DFT results

At the DFT-r2SCAN level, GaIn₂MgSn₂ (Ibam) shows a unit-cell edge length a of 6.508 Å, a lattice parameter b of 14.40 Å, a unit cell dimension c of 6.491 Å, a mass density of 6.127 g/cm3 and a mean NN distance of 2.943 Å.
According to DFT-r2SCAN, NbO₅V (P4/nmm) (+2% uniaxial strain parallel to [001]) has a unit-cell edge length a of 6.748 Å, a unit cell dimension c of 4.170 Å, a mass density of 3.915 g/cm3, a mean NN distance of 1.725 Å, a shortest V–X distance (X in the first shell) of 1.709 Å and a d_max from V to its first coordination shell of 1.709 Å.
At the DFT-r2SCAN level, HfNiGa (P-62m) (+1% uniaxial strain along [0001]) shows a unit-cell edge length a of 6.793 Å, a unit cell dimension c of 3.408 Å, a mass density of 11.23 g/cm3, a mean NN distance of 2.551 Å, a shortest Ga–X distance (X in the first shell) of 2.454 Å and a d_max from Ga to its first coordination shell of 2.550 Å.
At the DFT-PBEsol level, Fe₃NiTa₂ (R3̄m) (parallel spins) shows a unit-cell edge length a of 4.691 Å, a unit cell dimension c of 11.78 Å, a mass density of 13.05 g/cm3 and a mean NN distance of 2.489 Å.
According to DFT-r2SCAN, AgO₆Sr₂W (C2/m) (+1.2% uniaxial strain parallel to [001]) has a unit-cell edge length a of 10.27 Å, a lattice parameter b of 5.556 Å, a unit cell dimension c of 5.716 Å, a mass density of 6.744 g/cm3, a mean NN distance of 2.055 Å and a shortest Sr–X distance (X in the first shell) of 2.461 Å.
At the DFT-HSE06 level, NaSbSr (P6₃/mmc) (-0.5% uniaxial strain parallel to [11̄00]) shows a unit-cell edge length a of 5.637 Å, a unit cell dimension c of 6.908 Å, a mass density of 4.041 g/cm3, a mean NN distance of 3.324 Å, a shortest Sb–X distance (X in the first shell) of 3.258 Å and a d_max from Sb to its first coordination shell of 3.706 Å.
At the DFT-PBEsol level, TaCo2 (Fd-3m) (at 3 GPa) shows a unit-cell edge length a of 6.619 Å, a mass density of 13.69 g/cm3, a mean NN distance of 2.475 Å, a shortest Ta–X distance (X in the first shell) of 2.744 Å, a d_max from Ta to its first coordination shell of 2.866 Å and a (V − V_0)/V_0 of -1.073 %. In experiments on TaCo2 (α, MgZn2 type, P63/mmc) at ambient pressure, the density is 12.73 g/cm³ (X-ray density, X-ray diffraction). In experiments on TaCo2 (MgCu2 type (C15), Fd-3m) at ambient pressure, a = 6.72 Å.
At the DFT-HSE06 level, GeIn₂O₆Zn (R3) shows a unit-cell edge length a of 5.273 Å, a unit cell dimension c of 14.00 Å, a mass density of 6.853 g/cm3, a mean NN distance of 1.962 Å, a shortest In–X distance (X in the first shell) of 2.111 Å and a d_max from In to its first coordination shell of 2.245 Å.
According to DFT-r2SCAN, C40 TiSi2 (P6222) (at 3 GPa) has a unit-cell edge length a of 4.673 Å, a unit cell dimension c of 6.526 Å, a mass density of 4.199 g/cm3, a mean NN distance of 2.549 Å, a shortest Ti–X distance (X in the first shell) of 2.570 Å and a d_max from Ti to its first coordination shell of 2.738 Å. Measurements on TiSi2 (P6422) find a = 4.71, c = 6.53 Å (film, convergent-beam electron diffraction with pattern matching). Measurements on TiSi2 (orthorhombic, pseudo-tetragonal) at ambient pressure find a density of 3.85 g/cm³ (X-ray density).
At the DFT-PBEsol level, Pb₂Se₃ (C2/c) shows a unit-cell edge length a of 9.913 Å, a lattice parameter b of 6.452 Å, a unit cell dimension c of 8.968 Å, a mass density of 8.038 g/cm3, a mean NN distance of 2.756 Å and an interaxial angle β in the conventional cell of 110.2 deg.
At the DFT-r2SCAN level, InSc4N5 (I4/m) (+0.75% biaxial strain in the (001) plane) shows a unit-cell edge length a of 7.241 Å, a unit cell dimension c of 4.514 Å, a mass density of 5.117 g/cm3, a mean NN distance of 2.224 Å, a shortest In–X distance (X in the first shell) of 2.257 Å and a d_max from In to its first coordination shell of 2.364 Å.
At the DFT-HSE06 level, CdHg2Zn2S5 (R3m) shows a unit-cell edge length a of 4.029 Å, a unit cell dimension c of 49.94 Å, a mass density of 5.710 g/cm3, a mean NN distance of 2.443 Å, a shortest Hg–X distance (X in the first shell) of 2.527 Å and a d_max from Hg to its first coordination shell of 2.538 Å.
According to DFT-r2SCAN, Ca2ScPd4Ge3 (P-4m2) has a unit-cell edge length a of 4.218 Å, a unit cell dimension c of 10.85 Å, a mass density of 6.609 g/cm3 and a mean NN distance of 2.652 Å.
At the DFT-r2SCAN level, an isolated sheet of BiGeSbTe₄ shows a unit-cell edge length a of 4.309 Å, a lattice parameter b of 7.479 Å, a mean NN distance of 2.993 Å and a separation of the outermost nuclei along the surface normal of 10.95 Å.
At the DFT-HSE06 level, Ba3W2O9 (R-3m) (at 1.5 GPa) shows a unit-cell edge length a of 5.711 Å, a unit cell dimension c of 20.81 Å, a mass density of 7.827 g/cm3, a mean NN distance of 2.083 Å, a shortest Ba–X distance (X in the first shell) of 2.773 Å and a d_max from Ba to its first coordination shell of 3.019 Å.
At the DFT-PBEsol level, AlCoCu₆ (P4/mmm) shows a unit-cell edge length a of 3.609 Å, a unit cell dimension c of 7.065 Å, a mass density of 8.432 g/cm3 and a mean NN distance of 2.510 Å.